Formula & Symmetry & System & Functional & Remark & Result & experiment \\
\hline
GeSnSTe & P4/mmm & pressurized to 2 GPa & r²SCAN & - & atomic volume 25.5 Å³ per atom & - \\
Ga$_{2}$SSe$_{2}$ & I4$_{1}$md & pressurized to 2 GPa & HSE & - & lattice parameter a 6.896 angstrom; c lattice constant 10.99 angstrom; density 4.185 g/cm^3; mean NN distance 2.290 angstrom; average Ga-site bond length (4 nearest neighbors) 2.378 angstrom & - \\
Mg$_{2}$Pb$_{2}$SSe$_{3}$ & P3m1 & - & PBEsol+D3(BJ) & - & effective mass of electrons 0.67 m0 & - \\
Na2HfF6 & Immm & - & r²SCAN-L & - & effective mass of electrons 4.39 m0 & - \\
stannite Cu$_{2}$HgSnS$_{4}$ & - & pressurized to 2 GPa & r²SCAN & - & E$_{onset}$ (α = 10 μm⁻¹) 1.490 eV; reflectivity at 589 nm 27.14 %; n(589 nm) 2.822; k (589 nm) 0.940; n(193 nm) 2.219; k (193 nm) 1.577 & - \\
antiperovskite Ca3SnO & Pm-3m & -0.75% biaxial strain in the (110) plane & PBE0 & - & calculated energy gap 1.04 eV & - \\
LiHoO2 & R-3m & - & r²SCAN0 & - & atomic volume 12.0 Å³ per atom & - \\
trigonal selenium & - & +4.5% axial strain along [11$\bar{2}$0] at fixed cross-section & rev-vdW-DF2 & without LO-TO splitting & highest Γ-point phonon frequency 200 cm^-1 & unstrained Se (trigonal, P3121): highest zone-centre phonon = 233 cm⁻¹ (vibrational spectroscopy) \\